Computed values

With rev-vdW-DF2, we obtain for the point defect H_i (q = 0) in orthorhombic Sr2Si (periodic cell with 24 atoms) a computed largest energy gap near the Fermi level of 0.448 eV and a computed E_LUMO − E_HOMO of 0.000 eV. Calculations on Cs2NaMnH6 in P-3m1 with optB88-vdW yield a computed largest energy gap near the Fermi level of 0.829 eV and a computed E_LUMO − E_HOMO of 0.171 eV. Calculations on the point defect Pb_Ca (6-fold site) in double perovskite Ca3TeO6 (substitution level 1/12) with AM05 yield a computed largest energy gap near the Fermi level of 2.982 eV and a computed E_LUMO − E_HOMO of 2.982 eV. Calculations on InGa2AlP4 in I-4, tetragonal with DD-r2SCANH yield a computed largest energy gap near the Fermi level of 2.477 eV and a computed E_LUMO − E_HOMO of 2.477 eV. With HSE06, we obtain for a neutral H interstitial in In5P2As2Sb in Cm (30-atom cell) a computed largest energy gap near the Fermi level of 0.423 eV and a computed E_LUMO − E_HOMO of 0.000 eV. With MN12-L, we obtain for CdGa2O4 in P-42m, tetragonal a computed largest energy gap near the Fermi level of 1.817 eV and a computed E_LUMO − E_HOMO of 1.817 eV. Experimentally, CdGa2O4 (Fd-3m) has a band gap of 3.5 eV (powder, diffuse reflectance). Calculations on CuAsTe3 in P21 with HISS (remark: doubtful) yield a computed largest energy gap near the Fermi level of 1.081 eV and a computed E_LUMO − E_HOMO of 1.081 eV. Calculations on the point defect V_Te (q = 0) (4-fold site) in NbCoTe2 in P3m1, trigonal (periodic cell with 36 atoms) with HSE06 yield a computed largest energy gap near the Fermi level of 0.857 eV and a computed E_LUMO − E_HOMO of 0.857 eV. With TPSSh, we obtain for CdHg3ZnS5 in Cm, monoclinic a computed largest energy gap near the Fermi level of 0.781 eV and a computed E_LUMO − E_HOMO of 0.781 eV. Calculations on the point defect Br_Cl in Hg3AsS4Cl in P6_3mc, hexagonal (substitution level 1/4) with LDA yield a computed largest energy gap near the Fermi level of 1.500 eV and a computed E_LUMO − E_HOMO of 1.500 eV. Experiment gives undoped Hg3AsS4Cl (P63mc) a band gap of 2.41 eV (optical absorption). Calculations on Mg3Ti5BiO15 in P1, triclinic (near configuration) with r2SCAN+D3(BJ) yield a computed largest energy gap near the Fermi level of 1.566 eV and a computed E_LUMO − E_HOMO of 1.566 eV. With r2SCAN+D3(BJ), we obtain for the point defect Sb_C in rhombohedral silver fulminate (AgNCO) (substitution level 1/6) a computed largest energy gap near the Fermi level of 0.766 eV and a computed E_LUMO − E_HOMO of 0.766 eV. Calculations on the point defect Hf_Bi (6-fold site) in ScBi3O6 in P2_1/c, monoclinic (substitution level 1/12) with r2SCAN+rVV10 (remark: doubtful) yield a computed largest energy gap near the Fermi level of 1.175 eV. Calculations on the point defect Pt_S (site 1 of 3) in TiS3 in P2_1/m, monoclinic (substitution level 1/24) with r2SCAN+rVV10 yield a computed largest energy gap near the Fermi level of 0.612 eV and a computed E_LUMO − E_HOMO of 0.612 eV. Experiment gives undoped TiS3 (P21/m) a band gap of 1.3 eV. Calculations on Mo4SSe5Te2 in P3m1, trigonal with HSEsol yield a computed largest energy gap near the Fermi level of 0.828 eV and a computed E_LUMO − E_HOMO of 0.828 eV. With HSE06, we obtain for the point defect Lu_Sc in 2H-ScCuO2 in P6_3/mmc, hexagonal (12.5% Lu doping) a computed largest energy gap near the Fermi level of 3.675 eV and a computed E_LUMO − E_HOMO of 3.675 eV. Experimentally, undoped ScCuO2 (phase not stated) has an optical gap of 3.3 eV. With r²SCAN, we obtain for the point defect C_N in AcZn2PN4 in I-42m, tetragonal (substitution level 1/16) a computed largest energy gap near the Fermi level of 0.715 eV and a computed E_LUMO − E_HOMO of 0.469 eV. Calculations on the point defect Se_Te (5-fold site) in beta-TeI (substitution level 1/12) with rVV10 yield a computed largest energy gap near the Fermi level of 0.441 eV and a computed E_LUMO − E_HOMO of 0.441 eV. Measurements on undoped TeI (β, C2/m) find a band gap of 0.78 eV (single crystal, thermal gap from conductivity, electrical conductivity vs temperature). With r²SCAN, we obtain for the point defect V_F (q = 0) in RbBiF6 in R-3, rhombohedral (periodic cell with 24 atoms) a computed largest energy gap near the Fermi level of 3.421 eV and a computed E_LUMO − E_HOMO of 0.849 eV. Calculations on a neutral Se vacancy (7-fold site) in K3GeSe3 in C2/m (28-atom cell) with HSE06 yield a computed largest energy gap near the Fermi level of 2.203 eV and a computed E_LUMO − E_HOMO of 2.203 eV. With optB88-vdW, we obtain for GaAlBP3 in P3m1, trigonal a computed largest energy gap near the Fermi level of 0.604 eV and a computed E_LUMO − E_HOMO of 0.604 eV. Calculations on rock-salt CaO in Fm-3m with HSE06 yield a computed largest energy gap near the Fermi level of 5.324 eV and a computed E_LUMO − E_HOMO of 5.324 eV. In experiments on it, the band gap is 6.9 eV (direct, from optical data). With HSE06, we obtain for the point defect Pb_Ag (site 3 of 3) in Ag3Cu3P2S8 in P1, triclinic (substitution level 1/6) a computed largest energy gap near the Fermi level of 0.829 eV, a computed E_LUMO − E_HOMO of 0.812 eV, a cell spin magnetic moment of 1 μ_B and a max. atomic spin moment ms of 0.219 μ_B. In experiments on undoped Ag1.5Cu1.5PS4 (alloy, Pmn21), the band gap is 2.37 eV (diffuse reflectance). With HSE06, we obtain for the point defect Zn_Ta in ferroelectric LiTaO3 (substitution level 1/8) (remark: doubtful) a computed largest energy gap near the Fermi level of 2.170 eV. Experiment gives undoped LiTaO3 (R3c) a band gap of 4.8 eV. With HSE06, we obtain for kesterite MgCu2SnSe4 (remark: doubtful) a computed largest energy gap near the Fermi level of 1.095 eV. With SCAN0, we obtain for the point defect V_P (q = 0) (site 1 of 2) in In3P2As in P6_3mc, hexagonal (periodic cell with 36 atoms) a computed largest energy gap near the Fermi level of 0.520 eV and a computed E_LUMO − E_HOMO of 0.000 eV. With LDA, we obtain for the point defect Se_I (site 1 of 2) in S4O15I2 in P1, triclinic (16.7% Se doping) a computed largest energy gap near the Fermi level of 1.752 eV and a computed E_LUMO − E_HOMO of 0.502 eV. Calculations on the point defect Cd_Lu in Sr2LuBiO6 in C2/m, monoclinic (substitution level 1/4) with BLYP (remark: doubtful: the moment doesn't fit the electron count, so bands are partly filled on this k-mesh) yield a computed largest energy gap near the Fermi level of 1.640 eV and a computed E_LUMO − E_HOMO of 0.000 eV. Calculations on Ba2VPO7 in Cm, monoclinic with evGW0@r2SCAN yield a computed largest energy gap near the Fermi level of 7.089 eV and a computed E_LUMO − E_HOMO of 7.089 eV. Calculations on In3Al3As4Sb2 in P2, monoclinic with r²SCAN yield a computed largest energy gap near the Fermi level of 0.904 eV and a computed E_LUMO − E_HOMO of 0.904 eV. Calculations on SiSe2 in P21/c with AK13 yield a computed largest energy gap near the Fermi level of 3.165 eV and a computed E_LUMO − E_HOMO of 3.165 eV. Measurements on SiSe2 (phase not stated) find a band gap of 2.4 eV. Calculations on the point defect Cu_Zn in K2ZnBr4 in P2_1/m, monoclinic (25% Cu doping) with PBE0-1/3 (remark: doubtful) yield a computed largest energy gap near the Fermi level of 3.623 eV.